First-principles data

formula	space group	system	theory	remark	volume per atom [A^3/atom]	expt.
SnGe6Si	R3m	+2% biaxial strain in the (11-20) plane	PET-OMAD-S (machine-learned potential)	-	25	-
Cu3 Ni2	C2/m	(001) biaxial strain, ε = -1.5%	r2SCAN	-	11	-
LiICl2	R-3m	-	SevenNet-0 (machine-learned potential)	doubtful: it relaxed to a cell whose proportions differ from the given one's by over 8%	37	-
P2 Pt1	C2/c	-	SevenNet-l3i5 (machine-learned potential)	-	17	P2 Pt1 (Pa-3): volume = 15.40 Å³/atom (diffraction)
Al1 Ga2 N3	Imm2	-	PET-OMat-S (machine-learned potential)	-	11	-
O4 Se1 Zn1	Cmcm	-	PBE	-	13	-
Al1 B3 N4	Pmm2	under 3 GPa	GFN1-xTB (tight binding)	-	10	-
C1 Ge2 Pb3	Cm	-	PET-MAD-S 1.6 (machine-learned potential)	-	27	-
Zr2GeSiTe8	Pmmm	-	r2SCAN	-	32	-
N2 S1 Zr2	P63/mmc	-	PBEsol	-	14	volume = 14.47 Å³/atom (diffraction)
Co2 Fe2 Ni3 Pd1	Pmm2	(001) biaxial strain, ε = +2%	EAM (force field)	-	12	-
O4 Sc1 Ta1	P-4m2	under 10 GPa	PET-OMAD-S (machine-learned potential)	-	10	-
Ca1 Co3 Ir4 O12	Im-3	-	PBE+U	-	11	-
Au	Fm-3m	-	r2SCAN	-	18	volume = 16.88 Å³/atom (293 K, diffraction)
ordered Hg0.25Zn0.75Te	P3m1	-	PBE	-	31	-
B2 ScAg	Pm-3m	-	r2SCAN	-	20	volume = 19.86 Å³/atom (diffraction)